Calculated properties

- Hf3Zr5N8 (P3m1): optB88-vdW calculated bandgap energy 0.00 eV
- Ti$_{4}$S$_{4}$SeTe$_{3}$ (Pm, no. 6), lattice parameters set to Mo$_{4}$S$_{4}$SeTe$_{3}$ values: optB88-vdW DOS near E$_{F}$ (about ±0.4 eV) 0.557 states/eV per atom
- WMo$_{3}$N$_{4}$ (P-3m1, no. 164): PET-OMat-S (machine-learned potential) formation energy -0.46 eV per atom
- rutile chromium(IV) oxide: GGA-PBEsol V/N 9.3 Å^3/atom; vs observed: volume 9.50 Å³/atom (diffraction)
- calcite calcium carbonate (R-3c, no. 167), under biaxial strain of +1.6% in the (0001) plane: r²SCAN V/N 12.5 Å^3/atom; vs observed: unstrained CaCO3 (R-3c): volume 12.27 Å³/atom (diffraction)
- Mn$_{2}$ZrTiO$_{6}$ (R3, no. 146), +3.6% equibiaxial strain in (0001), other strain components zero: RPBE (remark: not the ground state) largest local magnetic moment (spin contribution) 4.390 μ_B
- Zr2NbCN2 (P-3m1): PET-OMat-S (machine-learned potential) lowest zone-center optical phonon frequency (negative if imaginary) 129.0 cm-1
- K$_{3}$TaO$_{8}$ (I-42m, no. 121), under biaxial strain of -0.75% in the (001) plane: GGA-PBEsol lowest zone-center optical phonon frequency (negative if imaginary) 25.81 cm-1, mean electronic dielectric constant ε$_{∞}$ 2.755, orientationally averaged refractive index in the long-wavelength limit 1.660, refractive index difference n$_{e}$ − n$_{o}$ 0.011
- Co$_{4}$Ni$_{3}$Cu (Pmmm, no. 47): LDA maximum first-shell bond length around copper 2.456 Å
- tellurium(I) iodide, nanosheet, under an in-plane biaxial strain of +0.75%: WC E$_{vac}$ − E$_{VBM}$ 5.40 eV
- Pd3AgCuIn (P3m1): GGA-PBEsol DOS near E$_{F}$ (about ±0.2 eV) 0.363 states/eV per atom
- beta-Nb2N (P-31m), -3.6% biaxial strain in the (0001) plane: LDA (0001) out-of-plane strain 3.376 %
- tripotassium hexafluorocobaltate (Fm-3m, no. 225), under biaxial strain of +4.5% in the (001) plane: GGA-PBEsol largest local magnetic moment (spin contribution) 3.102 μ_B, energy relative to the unstrained structure 13.05 meV per atom, direction-averaged in-plane stress σ$_{ip}$ (positive for tension) 3.177 GPa
- In$_{4}$GaAlN$_{6}$ (P3m1, no. 156), uniaxial strain ε = +1% along [11-20]: LDA avg. transverse strain ε$_{T}$ -0.294 %
- ZnPbS2 (P4mm), at 1 GPa: LDA (remark: doubtful) DOS near E$_{F}$ (about ±0.2 eV) 0.165 states/eV per atom
- Hf$_{5}$SnN$_{6}$ (C2/m, no. 12), under biaxial strain of +1.2% in the (010) plane: MACE-MPA-0 (machine-learned potential) energy relative to the unstrained structure 2.413 meV per atom, direction-averaged in-plane stress σ$_{ip}$ (positive for tension) 2.738 GPa
- MnFeCoNi$_{5}$ (Pmm2, no. 25), under biaxial strain of +3.6% in the (001) plane: GGA-PBEsol lattice parameter a 3.600 Å, lattice parameter b 3.658 Å, c 6.666 Å, mass per unit volume 8.763 g cm⁻³, ⟨d$_{NN}$⟩ 2.440 Å, minimum first-shell coordination distance d$_{min}$ of Fe 2.408 Å
- wurtzite CdS (P63mc), -0.8% uniaxial strain along [11-20]: GGA-PBEsol lowest zone-center optical phonon frequency (negative if imaginary) 42.69 cm-1
- Nd$_{2}$FeScO$_{6}$ (P4/mmm, no. 123), lattice parameters set to La$_{2}$FeScO$_{6}$ values: PBEsol+U magnetic moment per atom 0.84 μB/atom
- In$_{2}$AsSb (P4mm, no. 99), input geometry: Pmm2, No. 25: r²SCAN structural energy difference relative to the P4mm form 0.00 meV per atom
- Ga$_{3}$NSb$_{2}$ (P3m1, no. 156): LDA formation energy 0.06 eV per atom
- MnFeNi$_{6}$ (Fm-3m, no. 225): MEAM (force field) V/N 11.3 Å^3/atom
- WMoS$_{3}$Se (Cm, no. 8), under biaxial strain of -0.75% in the (100) plane: r²SCAN+D3(BJ) (remark: doubtful) CBM effective mass 0.58 mₑ
- HgZnTe$_{2}$ (R3m, no. 160), under biaxial strain of +2.4% in the (0001) plane: PET-MAD-S 1.6 (machine-learned potential) V/N 32.9 Å^3/atom
- S (Pbam): PBE+D3(BJ) DOS near E$_{F}$ (about ±0.2 eV) 0.430 states/eV per atom, ⟨v$_{F}$⟩ 8.389 10⁵ m/s, structural energy difference relative to the P3221 form 224.9 meV per atom
- ScZnAlC$_{2}$ (P-4m2, no. 115): RPBE hole eff. mass (directional harmonic avg.) 2.158 mₑ
- titanium(IV) selenide, nanosheet, lattice parameters set to SnSe$_{2}$ values: GGA-PBEsol CBM depth below vacuum 5.42 eV
- ScNb$_{3}$Al$_{12}$ (P4mm, no. 99): GGA-PBE V/N 16.3 Å^3/atom
- Sr$_{2}$LuNi$_{3}$O$_{7}$ (Pmm2, no. 25): r²SCAN magnetic moment per atom 0.32 μB/atom
- PbSi$_{5}$ (C2/m, no. 12): PET-OMat-S (machine-learned potential) Voigt–Reuss–Hill shear modulus 39.84 GPa, Young's modulus (Voigt–Reuss–Hill average) 100.0 GPa, Hill-averaged Poisson ratio 0.255, longitudinal sound speed in the polycrystalline material 5.422 km s⁻¹, transverse sound velocity v$_{t}$ of the polycrystalline aggregate 3.108 km s⁻¹, Debye characteristic temperature from elastic data 359.8 K
- monoclinic nickel diphosphide (C2/c, no. 15), under biaxial strain of -0.8% in the (100) plane: LDA lowest zone-center optical phonon frequency (negative if imaginary) 86.09 cm-1
- Al$_{6}$AsP$_{2}$Sb$_{3}$ (Cm, no. 8), uniaxial strain ε = +1.6% along [001]: PBE+D3(BJ) (remark: doubtful: it includes the strain energy of another functional's geometry) energy relative to the unstrained structure 4.546 meV per atom